SevenNet-l3i5 (machine-learned potential) gives cubic Al3InP4 in P-43m (+1% biaxial strain in the (001) plane) a volume of 22.4 Å³/atom.

DFT (PBE) gives Al3As2Sb in I-4m2 (-0.75% uniaxial strain along [001]) a volume of 25.6 Å³/atom.

EAM (force field) predicts that orthorhombic W2CuPt in Pmm2 has a volume of 15.6 Å³/atom.

PET-MAD-S 1.6 (machine-learned potential) predicts that tetragonal SiIn in I-4m2 has a volume of 21.1 Å³/atom.

DFT (PBEsol) predicts that orthorhombic PtNiSi2 in Pmc2_1 (at 5 GPa) has a volume of 13.0 Å³/atom.

DFT (PBEsol) predicts that trigonal ReRu4Ir3 in P3m1 has a volume of 13.8 Å³/atom.

DFT (PBEsol) gives hexagonal silver aluminate in P6_3/mmc a volume of 11.0 Å³/atom. In the lab, it shows a volume of 11.09 Å³/atom (diffraction).

SevenNet-0 (machine-learned potential) gives Tb3Al in Pm-3m (-1% uniaxial strain along [111]) a volume of 27.1 Å³/atom.

PBE+D4 gives tetragonal Sr2CuO2Br2 in I4/mmm (-1.2% biaxial strain in the (100) plane) a volume of 19.4 Å³/atom. Experiment gives unstrained Sr2CuO2Br2 (I4/mmm) a volume of 19.50 Å³/atom (diffraction).

PET-OMat-S+D3(BJ) (machine-learned potential) predicts that GeTiO4 in P21 has a volume of 16.6 Å³/atom.

DFT (PBE) predicts that tetragonal NiGaZn2 in P4/mmm (+0.5% biaxial strain in the (001) plane) has a volume of 14.5 Å³/atom.

SevenNet-0 (machine-learned potential) gives rhombohedral LaY4N5 in R-3m a volume of 15.5 Å³/atom.

PET-OMat-S (machine-learned potential) predicts that orthorhombic Mn2Co in Fmmm has a volume of 11.3 Å³/atom.

PET-OMat-S (machine-learned potential) predicts that FeB-type hafnium monosilicide has a volume of 17.2 Å³/atom. Measurements on HfSi (Pnma) find a volume of 16.97 Å³/atom (diffraction).

DFT (PBEsol) gives cubic copper(I) oxide in Pn-3m a volume of 12.6 Å³/atom. In experiments on Cu2O (Pn-3m), the volume is 12.97 Å³/atom (diffraction).

CHGNet 0.3.0 (machine-learned potential) gives tetragonal Hf2MoTiO8 in P-42m a volume of 10.9 Å³/atom.

DFT-LDA predicts that hexagonal cadmium selenide has a volume of 27.3 Å³/atom. In experiments on it, the volume is 28.05 Å³/atom (diffraction).

r2SCAN meta-GGA predicts that C14 ZrFe2 in P6_3/mmc (at 4.5 GPa) has a volume of 14.5 Å³/atom. Experimentally, ZrFe2 (Fd-3m) at ambient pressure has a volume of 14.83 Å³/atom (diffraction).

PET-OMat-S (machine-learned potential) predicts that tetragonal Mg2SSe in P-4m2 (+3.6% biaxial strain in the (001) plane) has a volume of 25.4 Å³/atom.

DFT-LDA gives Ti in Fm-3m a volume of 16.0 Å³/atom. In the lab, Ti (P63/mmc) shows a volume of 17.66 Å³/atom (diffraction).

rev-vdW-DF2 gives trigonal NbMoSSe3 in P3m1 (+0.5% biaxial strain in the (0001) plane) a volume of 20.6 Å³/atom.

PET-MAD-S 1.6 (machine-learned potential) predicts that RuAs4 in P21/c (-1% biaxial strain in the (100) plane) has a volume of 18.7 Å³/atom.

DFT (PBE) predicts that CuPt-type Ga2AsSb (-3% uniaxial strain along [1-100]) has a volume of 26.5 Å³/atom.

DFT (PBEsol) predicts that hexagonal HgZnSe2 in P6_3mc has a volume of 25.6 Å³/atom.